Simulation summary

With PBEsol, we obtain for CaBe2As2 in P-3m1 a second-order elastic constant C$_{33}$ of 147.1 GPa, a second-order elastic constant C$_{44}$ of 35.71 GPa, a Poisson's ratio from the Hill-averaged bulk and shear moduli of 0.234, a polycrystalline longitudinal sound velocity of 5.913 km s⁻¹, a v$_t$ (polycrystal) of 3.483 km s⁻¹ and an elastic Debye temperature θ$_D$ of 444.3 K. With SevenNet-l3i5 (machine-learned potential), we obtain for bcc Mo (shear strain of +2.25% between the [110] and [001] directions) a ΔE vs. the undeformed cell of 0.413 meV per atom and a shear stress component of 0.376 GPa. With PET-OMat-S (machine-learned potential), we obtain for Al3P2N in P3m1 (remark: without LO-TO splitting) a highest phonon wavenumber at q = 0 (without LO–TO splitting) of 656 cm-1. Calculations on rock-salt LiCl in Fm$\bar{3}$m with PBE yield an arithmetic mean of the Voigt and Reuss shear moduli of 20.40 GPa, a Young's modulus E in the Hill approximation of 50.44 GPa, a second-order elastic constant C$_{11}$ of 51.99 GPa, a second-order elastic constant C$_{12}$ of 21.80 GPa, a second-order elastic constant C$_{44}$ of 24.95 GPa and a Poisson's ratio from the Hill-averaged bulk and shear moduli of 0.236. In the lab, LiCl (Fm-3m) shows a shear modulus of 19.3 GPa, a Young's modulus of 47.97 GPa (NaCl structure, polycrystal, 298 K, Voigt-Reuss-Hill average of single-crystal constants, from single-crystal elastic constants), a C11 of 49.4 GPa (300 K), a C12 of 22.8 GPa (single crystal, 300 K), a C44 of 24.6 GPa (NaCl structure, single crystal, 298 K, adiabatic, ultrasonic) and a Poisson's ratio of 0.244 (single crystal, 300 K). With PBEsol, we obtain for cubic ZnTe (biaxially strained by -0.5% in the (001) plane) (remark: doubtful) a relative change in the (001) interplanar spacing of 0.578 %. Calculations on rock-salt KBr in Fm$\bar{3}$m with PET-OMAD-S (machine-learned potential) yield a mean atomic volume of 35.1 Å³/atom. When it is measured, the volume is 35.69 Å³/atom (diffraction). With PBEsol, we obtain for half-Heusler SnNiHf (biaxially strained by +1.2% in the (001) plane) (remark: without LO-TO splitting) a highest phonon wavenumber at q = 0 (without LO–TO splitting) of 224 cm-1. Calculations on L12 Rh$_3$Nb with PBEsol yield a mean atomic volume of 14.2 Å³/atom. In the lab, it shows a volume of 14.34 Å³/atom (diffraction). With PBEsol, we obtain for ordered NaI$_{0.25}$Cl$_{0.75}$ in Pm$\bar{3}$m a v$_t$ (polycrystal) of 2.159 km s⁻¹ and an elastic Debye temperature θ$_D$ of 243.4 K. Calculations on Sn$_2$Co intermetallic in I4/mcm with PBEsol yield a near-Fermi-level density of states (DOS, window half-width ≈ 0.2 eV) of 0.496 states/eV per atom, a directionally averaged bare plasma frequency of 4.530 eV, an ω$_p$ (basal plane) of 4.888 eV, a ħω_p,c of 3.712 eV, a bulk resistivity × MFP, directional mean of 13.88 10⁻¹⁶ Ω m² and a ρ$_{0λ}$ within the basal plane of 12.08 10⁻¹⁶ Ω m². With r2SCAN, we obtain for cubic perovskite HgCsF$_3$ in Pm$\bar{3}$m (remark: doubtful) a calculated bandgap energy of 1.17 eV. With LDA, we obtain for wurtzite AlP a reciprocal of the direction-averaged inverse hole effective mass of 0.442 m₀. With PBEsol, we obtain for delafossite CuRhO2 in R-3m a B$_0$ of 188 GPa. Calculations on NbWMo$_2$ intermetallic in Cmmm with PBEsol yield a near-Fermi-level density of states (DOS, window half-width ≈ 0.2 eV) of 0.455 states/eV per atom, a mean Fermi speed of 7.472 10⁵ m/s, an arithmetic mean of the Voigt and Reuss shear moduli of 117.3 GPa, a Young's modulus E in the Hill approximation of 306.7 GPa, a Poisson's ratio from the Hill-averaged bulk and shear moduli of 0.307 and a polycrystalline longitudinal sound velocity of 5.872 km s⁻¹. With PBEsol, we obtain for TaGa3 in I4/mmm a near-Fermi-level density of states (DOS, window half-width ≈ 0.2 eV) of 0.194 states/eV per atom, a mean Fermi speed of 3.753 10⁵ m/s, an arithmetic mean of the Voigt and Reuss shear moduli of 86.84 GPa, a Young's modulus E in the Hill approximation of 216.4 GPa, a second-order elastic constant C$_{11}$ of 247.9 GPa and a second-order elastic constant C$_{12}$ of 115.0 GPa. With revTPSS, we obtain for ordered CdS$_{0.5}$Se$_{0.5}$ in P$\bar{4}$m2 (biaxially strained by -2.4% in the (001) plane) a mean atomic volume of 27.0 Å³/atom. Calculations on layered RhLiO$_2$ with r2SCAN yield a mean atomic volume of 9.4 Å³/atom. Calculations on HfTi2CN2 in P3m1 with r2SCAN yield a mean atomic volume of 10.5 Å³/atom. Calculations on ordered In$_{0.5}$Ga$_{0.5}$P in P3m1 with LDA yield an average electron effective mass of 0.09 m₀. Experiment gives In0.5Ga0.5P (alloy, F-43m) an electron mass of 0.092 m_e (film, optically detected cyclotron resonance). With BLYP, we obtain for the cadmium sulfide CdS in P6$_3$mc a reciprocal of the direction-averaged inverse hole effective mass of 0.318 m₀. Measurements on CdS (wurtzite, P63mc) find a hole mass of 0.8 m_e. With rSCAN, we obtain for zinc-blende ZnSe ([001] axis strained uniaxially by +1%) a reciprocal of the direction-averaged inverse hole effective mass of 0.277 m₀, a ΔE vs. the undeformed cell of 0.367 meV per atom and an applied uniaxial stress (σ > 0 for tension) of 0.537 GPa. As measured, unstrained ZnSe (zincblende, F-43m) has a hole mass of 0.6 m_e. Calculations on VZr$_2$CN$_2$ in P$\bar{3}$m1 with PBEsol (remark: doubtful) yield a near-Fermi-level density of states (DOS, window half-width ≈ 0.2 eV) of 0.431 states/eV per atom, an arithmetic mean of the Voigt and Reuss shear moduli of 172.5 GPa, a Young's modulus E in the Hill approximation of 426.8 GPa, a second-order elastic constant C$_{11}$ of 483.1 GPa, a second-order elastic constant C$_{12}$ of 152.4 GPa and a second-order elastic constant C$_{13}$ of 173.1 GPa. With LAK, we obtain for B2 RuV in Pm$\bar{3}$m (remark: doubtful) a near-Fermi-level density of states (DOS, window half-width ≈ 0.4 eV) of 1.365 states/eV per atom. With PBE0@PBE, we obtain for frankdicksonite (BaF$_2$) a calculated bandgap energy of 9.73 eV. When BaF2 (Fm-3m) is measured, the band gap is 10.6 eV. Calculations on zinc-blende BeSe in F$\bar{4}$3m (under an applied pressure of 8 GPa) with PBEsol yield a mean atomic volume of 15.5 Å³/atom. Calculations on ordered In$_{0.5}$Al$_{0.5}$N in Pmc2$_1$ with PET-OMat-S (machine-learned potential) yield a mean atomic volume of 13.1 Å³/atom. With rigid-ion Morse (force field), we obtain for antifluorite Li$_2$O (biaxially strained by -2% in the (001) plane) a ΔE vs. the undeformed cell of 3.592 meV per atom and an average in-plane normal stress (+ tensile, − compressive) of -3.536 GPa. With PET-OMAD-S (machine-learned potential), we obtain for cubic TaC (under an applied pressure of 7.5 GPa) an arithmetic mean of the Voigt and Reuss shear moduli of 163.8 GPa, a Young's modulus E in the Hill approximation of 422.7 GPa, a second-order elastic constant C$_{11}$ of 730.8 GPa, a second-order elastic constant C$_{12}$ of 139.1 GPa, a second-order elastic constant C$_{44}$ of 107.8 GPa and a Poisson's ratio from the Hill-averaged bulk and shear moduli of 0.290. As measured, TaC (B1, Fm-3m) at ambient pressure has a C11 of 595 GPa (single crystal, ultrasonics), a C12 of 150 GPa (single crystal, neutron data) and a C44 of 190 GPa (single crystal, neutron data). As measured, TaC (Fm-3m) at ambient pressure has a shear modulus of 221 GPa, a Young's modulus of 560 GPa and a Poisson's ratio of 0.25. Calculations on Pt in Fm$\bar{3}$m with SCAN yield a near-Fermi-level density of states (DOS, window half-width ≈ 0.2 eV) of 1.611 states/eV per atom and a mean Fermi speed of 4.693 10⁵ m/s. With PET-OMat-S (machine-learned potential), we obtain for the rubidium yttrium sulfide RbYS$_2$ in R$\bar{3}$m (biaxially strained by -2% in the (0001) plane) a mean atomic volume of 26.9 Å³/atom. Experiment gives unstrained RbYS2 (R-3m) a volume of 26.95 Å³/atom (302 K, diffraction). With PET-OMAD-S (machine-learned potential), we obtain for the yttrium hafnium boride Y$_2$HfB$_6$ in R$\bar{3}$m a mean atomic volume of 11.1 Å³/atom. With revTPSS, we obtain for B$_2$NAs in P$\bar{4}$m2 ([110] axis strained uniaxially by -3%) a mean atomic volume of 9.4 Å³/atom.